crystal, space group, method, volume [Å³ per atom], observed
In3Ga2AlAs6, P3m1, PET-MAD-S 1.6 (machine-learned potential), 25.6, -
ordered Bi2Te0.5Se2.5, R3m, r2SCAN+D3(BJ), 29.9, -
aluminium nitride (AlN), F-43m, PBE, 10.6, AlN (P63mc): volume 10.43 Å³/atom (diffraction)
MoGeSi, I4mm, PBE, 14.5, -